DFT-LDA predicts that rhombohedral Au-Ag-Zn compound Au$_{8}$AgZn$_{6}$ (R$\bar{3}$, No. 148) (remark: doubtful: it includes the strain energy of another functional's geometry) has an energy of formation of -0.04 eV per atom.
PET-OMat-S (machine-learned potential) predicts that rhombohedral Y-Pd-Ag compound Y$_{4}$Pd$_{2}$Ag (R$\bar{3}$m, No. 166) has an energy of formation of -0.56 eV per atom.
vdW-DF2 gives Mg4Pt2PdAg (R-3m) (remark: doubtful: it includes the strain energy of another functional's geometry) an energy of formation of -0.75 eV per atom.
DFT-LDA gives B6P5N (P-62m) (remark: doubtful: it includes the strain energy of another functional's geometry) an energy of formation of -0.07 eV per atom.
AM05 predicts that orthorhombic copper tin sulfide (Cu$_{2}$SnS$_{3}$) (Cmc2$_{1}$, No. 36) (remark: doubtful: it includes the strain energy of another functional's geometry) has an energy of formation of -0.25 eV per atom. Measurements on Cu2SnS3 (Cc) find a formation enthalpy of -263.8 kJ/mol (powder, measured enthalpy of 2CuS + SnS reaction).
r²SCAN gives orthorhombic calcium bismuth oxide (Ca$_{2}$Bi$_{2}$O$_{7}$) (Imma, No. 74) an energy of formation of -1.89 eV per atom.
DFT-LDA predicts that orthorhombic magnesium cadmium mercury sulfide (MgCdHgS$_{3}$) (Imm2, No. 44) (remark: doubtful: it includes the strain energy of another functional's geometry) has an energy of formation of -0.79 eV per atom.
GGA-PBEsol predicts that trigonal HgAlSCl (P3m1, No. 156) (remark: doubtful: it relaxed to a cell whose proportions differ from the given one's by over 8%) has an energy of formation of -0.90 eV per atom.
HSE predicts that MoO₈TiV₂ (Cmm2, no. 35) (remark: doubtful: it includes the strain energy of another functional's geometry) has an energy of formation of -2.55 eV per atom.
PET-OMAD-S (machine-learned potential) gives a sheet of In2SeS an energy of formation of -0.49 eV per atom.
DFT-LDA predicts that tetragonal ordered Ta$_{0.5}$Nb$_{0.5}$S$_{2}$ (I4$_{1}$md, No. 109) (remark: doubtful: it includes the strain energy of another functional's geometry) has an energy of formation of -1.03 eV per atom.
GGA-PBEsol predicts that cubic Mn-Rh compound Mn$_{3}$Rh (Pm$\bar{3}$m, No. 221) has an energy of formation of 0.00 eV per atom.
HSE gives orthorhombic strontium copper oxide (Sr$_{3}$Cu$_{2}$O$_{5}$) (Immm, No. 71) (remark: doubtful: it includes the strain energy of another functional's geometry) an energy of formation of -1.90 eV per atom.
MACE-MPA-0 (machine-learned potential) predicts that Ni₂Si₂Tb (I4/mmm, no. 139) has an energy of formation of -0.86 eV per atom.
SevenNet-l3i5+D3(BJ) (machine-learned potential) gives Ba3PbO4 (Amm2) an energy of formation of -2.28 eV per atom.
MS-B86bl predicts that rhombohedral Sr-Ag-Zn compound SrAg$_{2}$Zn (R3m, No. 160) (remark: doubtful: it includes the strain energy of another functional's geometry) has an energy of formation of -0.20 eV per atom.
HSE predicts that monoclinic zirconium nickel germanide (Zr$_{2}$NiGe$_{2}$) (C2/m, No. 12) (remark: doubtful: it includes the strain energy of another functional's geometry) has an energy of formation of -0.90 eV per atom.
GGA-PBEsol gives Ba2Cd2SeS3O16 (P1) an energy of formation of -1.77 eV per atom.
PET-OMAD-S (machine-learned potential) gives monoclinic Pd-Cu-Au compound PdCuAu$_{3}$ (Cm, No. 8) an energy of formation of -0.07 eV per atom.
GGA-PBEsol gives orthorhombic francium bismuth antimonide (Fr$_{9}$Bi$_{2}$Sb) (Immm, No. 71) an energy of formation of -0.29 eV per atom.
GGA-PBEsol gives tetragonal zirconium lead oxide (ZrPbO$_{4}$) (I4$_{1}$md, No. 109) an energy of formation of -2.17 eV per atom.
HSE gives tetragonal Ag-In compound AgIn$_{4}$ (I4/mmm, No. 139) (remark: doubtful: it includes the strain energy of another functional's geometry) an energy of formation of -0.01 eV per atom.
BEEF-vdW gives triclinic Cd$_{8}$O$_{2}$Se$_{5}$S (P1, No. 1) an energy of formation of -0.71 eV per atom.
HSE gives tetragonal Mg-Ti-Zn compound MgTiZn (P4/nmm, No. 129) (remark: doubtful: it includes the strain energy of another functional's geometry) an energy of formation of -0.08 eV per atom.